DFT results

Task: estimate the r2SCAN result for a neutral Ni interstitial in Rb2NiBr4Cl2 (I4/mmm) (36-atom cell).
Answer: maximum host-atom displacement 0.464 Å

Q: What does HSE06 give for a neutral Se vacancy defect (Vac_Se) (site 1 of 3) in monoclinic Cd3ZnSSe3 (Pm) (32-atom host supercell)?
A: The average outward relaxation of the first-neighbor shell around the defect is -0.241 Å and the maximum host-atom displacement is 0.666 Å.

Task: estimate the LDA result for a Ge dopant on an O site (Ge_O) (next to 1 Zr) in Ruddlesden-Popper Ba2ZrO4 (1/20 substitution).
Answer: net magnetic moment of the simulation cell (spin only) 2 Bohr magnetons and maximum site-projected spin moment 0.615 Bohr magnetons

Q: What does r2SCAN+SOC give for a (010)-oriented surface of orthorhombic LaRu2B2 (Fddd) (d_slab = 9.1 Å)?
A: The WF is 3.9 eV.

Task: estimate the HSE06 result for a (110)-oriented surface of tetragonal Zr2AuAg (P4mm) (d_slab = 7.4 Å).
Answer: DOS near EF (about ±0.2 eV) 0.556 states/eV per atom

Q: What does HSE06 give for a neutral S vacancy defect (Vac_S) (next to 1 Pb and 2 Sn) in monoclinic PbSnSSe (Pm) (32-atom host supercell)?
A: The calculated largest energy gap near the Fermi level is 0.573 eV and the calculated energy gap between occupied and unoccupied states is 0.573 eV.

Task: estimate the r2SCAN+SOC result for a Be dopant on an Ir site (Be_Ir) in trigonal IrGe4 (P3121) (1/6 substitution).
Answer: DOS near EF (about ±0.4 eV) 0.263 states/eV per atom

Task: estimate the r2SCAN result for a (11-20)-oriented surface of trigonal TiMo2SiC4 (P3m1) (d_slab = 5.0 Å).
Answer: mean nearest-neighbour (NN) spacing 1.895 Å, vertical distance between the film's topmost and bottommost nuclei 3.628 Å and shortest interatomic distance d_min 1.800 Å

Q: What does r2SCAN give for trigonal Mg2SiO4 (P-3m1)?
A: The unit-cell parameter a is 5.925 Å and the unit cell dimension c is 4.774 Å.

Task: estimate the r2SCAN result for a neutral Ba vacancy defect (Vac_Ba) in cubic Ba4Sb3 (I-43d) (28-atom host supercell).
Answer: DOS near EF (about ±0.4 eV) 1.006 states/eV per atom

Q: What does HSE06 give for a neutral Co vacancy defect (Vac_Co) in monoclinic CoNi3Ge4 (Pm) (32-atom supercell, elemental reference states) (remark: doubtful: it includes the strain energy of another functional's geometry)?
A: The E_f is 0.7 eV.

Task: estimate the DD-r2SCANH result for a Ca dopant on a Mg site (Ca_Mg) in tetragonal K2Mg2AsBi (P4mm) (1/8 substitution).
Answer: calculated largest energy gap near the Fermi level 1.709 eV and calculated energy gap between occupied and unoccupied states 1.709 eV

Task: estimate the HSE12s+SOC result for a sheet of TaMoSe4 (Cm) (1 layer) (remark: doubtful: this k-mesh is coarse for a metal).
Answer: VBM depth below vacuum 5.7 eV

Task: estimate the PBEsol result for a (0001)-oriented surface of hexagonal AmCl3 (P63/m) (d_slab = 6.2 Å).
Answer: mean nearest-neighbour (NN) spacing 2.698 Å, vertical distance between the film's topmost and bottommost nuclei 4.521 Å and shortest interatomic distance d_min 2.652 Å

Task: estimate the rSCAN result for a Rb dopant on a Ba site (Rb_Ba) in trigonal Li2BaCaP2 (P-3m1) (1/4 substitution).
Answer: calculated largest energy gap near the Fermi level 1.174 eV and calculated energy gap between occupied and unoccupied states 0.000 eV

Task: estimate the HSE06 result for a (100)-oriented surface of orthorhombic WPd3 (Pmmn) (d_slab = 9.0 Å).
Answer: DOS near EF (about ±0.2 eV) 0.588 states/eV per atom

Q: What does PBEsol give for tetragonal HfTi4N5 (I4/mmm)?
A: The min. optical phonon freq. at Γ (imag. as negative) is 119.8 cm-1.

Q: What does r2SCAN give for a Nb dopant on a Hf site (Nb_Hf) in tetragonal YHfIr2 (P4/mmm) (1/8 substitution)?
A: The DOS near EF (about ±0.4 eV) is 0.632 states/eV per atom.

Task: estimate the PBEsol result for a (100)-oriented surface of tetragonal Ag2AlBO4 (I-4) (d_slab = 4.8 Å).
Answer: surface energy γ 1.2 J/m^2

Experimentally, CaIrO3 (Cmcm) has a saturation moment per atom of 0.008 μB (polycrystal, 5 K, SQUID magnetometry).
Task: estimate the MS2 result for post-perovskite CaIrO3.
Answer: magnetization M 0.2 μB/atom

Task: estimate the HISS+SOC result for triclinic Al5Ga3P4As4 (P1).
Answer: calculated band gap 0.0 eV

Task: estimate the optB88-vdW result for a (010)-oriented surface of monoclinic K2PbSSe (P21/m) (d_slab = 8.6 Å).
Answer: calculated band gap 2.0 eV

Q: What does r2SCAN+SOC give for a (110)-oriented surface of tetragonal Ba2Cd (I4/mmm) (d_slab = 17.8 Å)?
A: The WF is 2.5 eV.

Q: What does r2SCAN give for monoclinic Cs2CdPbO4 (P2/m)?
A: The Cs–neighbour distance averaged over the 6 closest atoms is 3.022 Å.